DFT results

DFT (r2SCAN) predicts that In3Ga3Al2N8 in P3m1 has a theoretical band gap of 0.77 eV.
PW91 predicts that body-centered cubic elemental lithium has a theoretical band gap of 0.00 eV. When it is measured, the band gap is 0 eV (bcc, a metal, no gap).
DFT (r2SCAN) predicts that Ba2HfPbO6 in P4/mmm has a theoretical band gap of 0.83 eV.
HSE03 predicts that cubic LaAlO3 in Pm-3m (+1% biaxial strain in the (111) plane) has a theoretical band gap of 4.49 eV. Measurements on unstrained LaAlO3 (R-3c) find a band gap of 5.6 eV (single crystal, optical measurement).
vdW-DF-cx predicts that Cd2PCl in R3m (+2.4% biaxial strain in the (0001) plane, other dimensions held) has a theoretical band gap of 0.00 eV.
DFT-LDA gives magnesium silicon diphosphide in Pna21 a theoretical band gap of 1.69 eV. When MgSiP2 (chalcopyrite, I-42d) is measured, the band gap is 2.03 eV.
DFT (PBE) predicts that orthorhombic SrSnO3 in Pnma (+2% uniaxial strain along [010]) has a theoretical band gap of 1.69 eV. In the lab, unstrained SrSnO3 (perovskite, Pnma) shows an optical gap of 4.06 eV.
LDA+SOC gives HfPtSSe3 in P3m1 a theoretical band gap of 0.00 eV.